## FeAsO4 (I41md)
HISS results
remark: doubtful: the run may have ended in a false, metastable or unconverged electronic or spin state
volume: 8.8 Å³/atom
experiment: FeAsO4 (P21/c): volume 12.36 Å³/atom (diffraction)

## Zn2LaMgGe2 (P-3m1)
vdW-DF-cx results
remark: doubtful: it includes the strain energy of another functional's geometry
formation energy: -0.44 eV/atom